DFT results

## trigonal RuNb₂ (P3̄m1)
HSE results
elastic stiffness coefficient c33: 352.7 GPa
elastic stiffness coefficient c44: 136.3 GPa
ν (Hill average): 0.305
polycrystalline longitudinal sound velocity: 6.241 km/s
transverse sound velocity vt of the polycrystalline aggregate: 3.307 km/s
Debye characteristic temperature from elastic data: 435.5 K

## tetragonal CdKRbTe₂ (I4̄m2)
mBEEF results
computed Eg: 1.1 eV

## tetragonal Zn₂CdMgS₄ (P4̄2m), +1% biaxial strain in the (001) plane
mBEEF results
cell volume per atom: 22 Å3/atom

## rhombohedral ZnSiAs₂ (R3m)
GGA-PBEsol results
formation energy: -0.1 eV/atom
experimental value: ZnSiAs2 (I-42d): formation enthalpy -92.9 kJ/mol

## tetragonal Ba₄GeAs (P4/mmm)
r²SCAN results
DOS near EF (about ±0.4 eV): 0.528 states/eV per atom
max. Γ phonon freq. (computed cell): 130.0 cm⁻¹

## Ti3C2N (P-3m1), on the lattice of Zr3C2N
HSE12s results
DOS near EF (about ±0.2 eV): 0.223 states/eV per atom

## rhombohedral Sc₂SbSe (R3m), on the lattice of Sc2SbTe
HSE results
DOS near EF (about ±0.2 eV): 0.659 states/eV per atom
average electron speed at the Fermi level: 3.010 10⁵ m/s

## triclinic GaPTe₂Se₂ (P1)
r2SCAN+D3(BJ)-ATM results
remark: doubtful: it includes the strain energy of another functional's geometry
formation energy: -0.2 eV/atom

## cubic PdIn₇Au₄ (P4̄3m)
r²SCAN results
remark: doubtful: the cell and its end members may not have kept one structure
mixing energy relative to AuIn₂ and AuPd₂ in the Fm3̄m structure: -43.26 meV atom⁻¹

## ReB2-type RuB₂ (P6₃/mmc)
rVV10 results
cell volume per atom: 9 Å3/atom
experimental value: RuB2 (Pmmn): volume 8.97 Å³/atom (diffraction)

## monoclinic PbGe (Cm), at 3 GPa
GGA-PBEsol results
DOS near EF (about ±0.2 eV): 0.205 states/eV per atom

## rhombohedral ordered ZnSe₀.₅Te₀.₅ (R3m)
r²SCAN results
cell volume per atom: 26 Å3/atom

## monoclinic VNb₃Ta₂AsP₅ (Cm)
vdW-DF3-opt2 results
remark: doubtful: it includes the strain energy of another functional's geometry
formation energy: -0.9 eV/atom

## monoclinic AlFe₂Zr₂ (C2/m)
r²SCAN results
DOS near EF (about ±0.4 eV): 0.745 states/eV per atom

## rhombohedral RhKF₆ (R3̄), at 15 GPa
GGA-PBEsol results
remark: without LO-TO splitting
highest-frequency Γ mode without LO–TO splitting: 674 cm⁻¹

## CaZrHf2O7 (C2), -1% biaxial strain in the (001) plane
r²SCAN results
computed Eg: 5.2 eV